We ran MACE-MPA-0+D3(BJ) (machine-learned potential) on SnPtS2Se2 [Pm, No. 6] (uniaxial [010] strain of +1.2%) and found that its cell volume per atom is 22 Å3/atom. We ran AM05 on Bi2TiInO6 [Amm2, No. 38] and found that its cell volume per atom is 15 Å3/atom. When CoNi3O4 [Cmmm, No. 65] (uniaxial [001] strain of +3%) is calculated with r2SCAN+rVV10, the net magnetization is 1.1 μ_B/atom. We ran PBEsol on Mn3Co2RuGe6 [Cmmm, No. 65] and found that its cell volume per atom is 14 Å3/atom. When AlB3N3P [Pmm2, No. 25] (under 4.5 GPa) is calculated with GFN1-xTB (tight binding), the cell volume per atom is 11 Å3/atom. When SrGa2Al2 [Imm2] is calculated with PBEsol+D3(BJ) (remark: doubtful: it includes the strain energy of another functional's geometry), the heat of formation is -0.4 eV/atom. Experiment gives Al2O3 (R-3c) a volume of 8.47 Å³/atom (300 K, diffraction). When alpha-Al2O3 [R-3c, No. 167] is calculated with PBE, the cell volume per atom is 9 Å3/atom. When GeSe2 [I-42d, No. 122] (uniaxial [001] strain of +1.5%) is calculated with PBEsol (remark: without LO-TO splitting), the top zone-centre optical mode is 282 cm-1. When Bi2OSCl2 [P-4m2, No. 115] is calculated with LDA, the calculated E_g is 1.1 eV. We ran PBEsol on HfZrTi2N4 [Cmmm] (+4.5% biaxial strain in the (001) plane, other dimensions held) and found that its mean density of states in a window of roughly ±0.2 eV centred on E_F is 0.484 states/eV per atom. When HfMoC [Pnma, No. 62] is calculated with MACE-MPA-0 (machine-learned potential), the heat of formation is -0.4 eV/atom. We ran PBE on Rb2Sn2H5Br [P4/mmm, No. 123] (under 4 GPa) (remark: doubtful) and found that its mean density of states in a window of roughly ±0.2 eV centred on E_F is 0.075 states/eV per atom. When Ba2PbTi3O9 [P4/mmm, No. 123] is calculated with PBEsol, the cell volume per atom is 12 Å3/atom. When PbSi4CGe4 [Imm2, No. 44] (biaxially strained by +1% in the (001) plane) is calculated with PBE, the strain energy is 1.583 meV atom⁻¹ and the average in-plane normal stress (+ tensile, − compressive) is 1.265 GPa. We ran PBEsol on InAl2BAs4 [P3m1, No. 156] and found that its mean density of states in a window of roughly ±0.2 eV centred on E_F is 0.058 states/eV per atom. We ran PBEsol on Ti3InN4 [Pm-3m, No. 221] (remark: without LO-TO splitting) and found that its top zone-centre optical mode is 626 cm-1. When SnSi3 [P-4m2, No. 115] (biaxially strained by +2% in the (110) plane) is calculated with GFN1-xTB (tight binding) (remark: without LO-TO splitting), the top zone-centre optical mode is 441 cm-1. We ran revPBE on ilmenite-type LiNbO3 [R-3, No. 148] (remark: doubtful) and found that its electron effective mass is 2.54 m0. We ran LDA on PtNiGeSi [Pmn21, No. 31] and found that its cell volume per atom is 14 Å3/atom. We ran WC on Ni2AsBr [P-6m2] (at 15 GPa) and found that its cell volume per atom is 14 Å3/atom. We ran PBEsol on CaAu5 [F-43m, No. 216] (biaxially strained by -1% in the (111) plane) and found that its mean density of states in a window of roughly ±0.2 eV centred on E_F is 0.318 states/eV per atom, its strain energy is 2.594 meV atom⁻¹ and its average in-plane normal stress (+ tensile, − compressive) is -2.165 GPa. We ran WC on a freestanding sheet of WMo3SSe7 (both in-plane lattice constants changed by -1%) and found that its electron effective mass is 0.52 m0. We ran CHGNet 0.3.0 (machine-learned potential) on C2Si [P3m1, No. 156] (-3.6% biaxial strain parallel to (0001), zero out-of-plane strain) and found that its lowest optical phonon frequency at Γ (imaginary shown as negative) is 199.9 cm-1. We ran revPBE+D3(BJ) on LaGa2 [P6/mmm, No. 191] and found that its mean density of states in a window of roughly ±0.2 eV centred on E_F is 0.495 states/eV per atom and its Fermi velocity averaged over the Fermi surface is 5.118 10⁵ m/s. When a freestanding sheet of VNbS4 (both in-plane lattice constants changed by +4%) is calculated with LDA, the net magnetization is 0.1 μ_B/atom. When HfSn4S10 [P-3m1, No. 164] is calculated with rVV10, the calculated lowest direct band-gap energy E_dir is 1.351 eV. When beta-Mg3As2 [P-3m1, No. 164] is calculated with PBEsol, the bulk elastic modulus is 58 GPa. We ran PBEsol on GaVC2 [P3m1] and found that its a is 3.373 Å, its unit-cell parameter c is 9.344 Å, its density ρ is 5.219 g/cm³, its mean nearest-neighbour distance is 1.941 Å, its shortest center-to-vertex distance in the Ga coordination polyhedron is 1.976 Å and its longest Ga–neighbour distance in the first coordination sphere is 2.103 Å. When SnGeO2 [P4/nmm, No. 129] (biaxially strained by -0.75% in the (001) plane) is calculated with rVV10, the a is 3.748 Å, the unit-cell parameter c is 9.484 Å, the density ρ is 5.567 g/cm³, the mean nearest-neighbour distance is 2.180 Å, the shortest center-to-vertex distance in the Sn coordination polyhedron is 2.233 Å and the longest Sn–neighbour distance in the first coordination sphere is 2.233 Å. We ran vdW-DF-cx on TaMoAs2I2 [Cm, No. 8] (remark: doubtful) and found that its mean density of states in a window of roughly ±0.2 eV centred on E_F is 0.376 states/eV per atom. We ran LDA on L11 CuNi and found that its cell volume per atom is 10 Å3/atom. When RuCo3Ge2Si2 [Cm, No. 8] (biaxially strained by -2% in the (001) plane) is calculated with MACE-MPA-0 (machine-learned potential), the strain energy is 7.615 meV atom⁻¹ and the average in-plane normal stress (+ tensile, − compressive) is -4.236 GPa.